Computed values

When Sr2CaAlO4F [Ima2] is calculated with r2SCAN, the cell volume per atom is 13.4 Å^3/atom. We ran HSE06 on MgTe [F-43m] and found that its cell volume per atom is 33.8 Å^3/atom. Experimentally, MgTe (P63mc) has a volume of 33.00 Å³/atom (diffraction). We ran r2SCAN on La2 Rh1 Zn1 [P2₁/m] and found that its cell volume per atom is 25.9 Å^3/atom. We ran r2SCAN on Ba5 Sn3 [I4/mcm] and found that its cell volume per atom is 44.2 Å^3/atom. Experiment gives it a volume of 42.66 Å³/atom (diffraction). When C1 Li2 Ni2 [P4/mmm] is calculated with r2SCAN+rVV10, the cell volume per atom is 10.9 Å^3/atom. When Ag2 Cd1 S1 Se3 Sn1 [Cm] is calculated with r2SCAN+rVV10, the cell volume per atom is 26.6 Å^3/atom. We ran HSE06 on Mg3 Mo1 N4 [Pmn2₁] and found that its cell volume per atom is 12.7 Å^3/atom. When As3 Ge2 Sn1 [C2/m] is calculated with r2SCAN+rVV10, the cell volume per atom is 25.1 Å^3/atom. We ran r2SCAN on Hf1 Ru15 [P-6m2] (NM calculation) and found that its cell volume per atom is 13.9 Å^3/atom. When Ba8 Bi8 In8 O48 Sr7 V1 [P1] is calculated with PBEsol, the cell volume per atom is 14.8 Å^3/atom. We ran r2SCAN+rVV10 on K2 O3 Se1 [P-3] and found that its cell volume per atom is 18.4 Å^3/atom. We ran r2SCAN on N1 Ni1 Ti3 [Cmcm] and found that its cell volume per atom is 12.7 Å^3/atom.